[HSE] Al3As2In2Sb3 [Cm]: theoretical minimum vertical band gap = 1.278 eV
[GGA-PBEsol] HfMgTi3Zr3 [P3m1]: formation energy from the elements = 0.08 eV per atom
[r²SCAN] Pt5SiZn [P4/mmm]: formation energy from the elements = -0.52 eV per atom
[SevenNet-l3i5 (machine-learned potential)] Cu4La3Si4 [I-43m]: V/N = 19.2 A^3/atom
[HSE] Bi2O2Te [I4/mmm], +0.5% uniaxial strain along [110]: a-axis lattice constant = 3.979 Å, cell length c = 12.70 Å, calculated density = 9.543 g/cc, avg. NN distance rNN = 2.550 Å, shortest O–X distance (X in the first shell) = 2.333 Å, longest center-to-vertex distance in the O coordination polyhedron = 2.333 Å [observed: unstrained Bi2O2Te (tetragonal layered, I4/mmm): a = 3.98, c = 12.7 Å]
[SevenNet-0 (machine-learned potential)] BaSr2Ti3O9 [P-3m1]: lowest zone-centre optic mode frequency (negative when imaginary) = -160.8 cm^-1
[PBEsol+SOC] Al2CoO8S [Cmmm], (001) biaxial strain, ε = -1.6%: total magnetic moment per atom = 0.08 μB/atom
[MACE-MPA-0 (machine-learned potential)] Ca2O7Ta2 [C2/m]: formation energy from the elements = -3.22 eV per atom
[MS-B86bl] GaHgMn2 [P4/mmm]: total magnetic moment per atom = 1.55 μB/atom
[GGA-PBEsol] Sr2PdO3 [Immm]: theoretical minimum vertical band gap = 0.534 eV
[r²SCAN] Au4SbSn [P4mm]: bulk modulus = 99 GPa
[PET-OMat-S (machine-learned potential)] Ta2Se3 [P21/m]: V/N = 20.5 A^3/atom
[HSE06+D3] Ge2H6O2Te [Cmcm]: V/N = 14.9 A^3/atom
[WC] NbRu5C4 [P4/mmm]: theoretical band gap = 0.00 eV
[LAK] AlPdZn2 [P6_3/mmc] (remark: doubtful: it includes the strain energy of another functional's geometry): formation energy from the elements = -0.33 eV per atom
[DFT-LDA] WMoGeSi3 [P4mm], +2.25% biaxial strain in the (001) plane, other dimensions held: density of electronic states g(E) within roughly 0.2 eV on either side of the Fermi level = 0.118 states/eV per atom
[TPSS] O4TiV [I-4m2], using the TiNbO4 cell parameters: density of electronic states g(E) within roughly 0.2 eV on either side of the Fermi level = 0.616 states/eV per atom, electron spin polarization in an energy window around EF = 99.89 %, maximum local spin moment = 1.029 Bohr magnetons
[MS-B86bl] Fe2Mg3Y4 [P2/m]: V/N = 24.9 A^3/atom
[HSE12s] Ba3SrZn3Br14 [P31m]: theoretical minimum vertical band gap = 4.311 eV
[GGA-PBEsol] Ta3Nb5N8 [P-6m2], P-6m2 order with 19% unlike pairs: density of electronic states g(E) within roughly 0.4 eV on either side of the Fermi level = 0.130 states/eV per atom, relative energy vs. P3m1 ordering = -0.565 meV atom⁻¹
[vdW-DF2] In4Mn4Nb3Ta5 [I4mm], pressure: 7.5 GPa: density of electronic states g(E) within roughly 0.4 eV on either side of the Fermi level = 0.763 states/eV per atom
[r²SCAN] Lu2SeSn [R-3m]: density of electronic states g(E) within roughly 0.2 eV on either side of the Fermi level = 0.252 states/eV per atom, mean Fermi speed = 5.501 10⁵ m/s, G_Hill = 36.22 GPa, E_VRH = 91.10 GPa, C11 = 96.36 GPa, C12 = 39.36 GPa
[GGA-PBEsol] GdNiPb2 [P4/nmm], using the GdNiSb2 cell parameters: density of electronic states g(E) within roughly 0.2 eV on either side of the Fermi level = 0.680 states/eV per atom, electron spin polarization in an energy window around EF = -17.75 %, maximum local spin moment = 6.808 Bohr magnetons
[GGA-PBEsol] Mn3Pt5 [P2/m], (001) biaxial strain, ε = +0.5%: a-axis lattice constant = 5.450 Å, b-axis length = 3.877 Å, cell length c = 5.417 Å, calculated density = 16.54 g/cc, avg. NN distance rNN = 2.675 Å, shortest Mn–X distance (X in the first shell) = 2.649 Å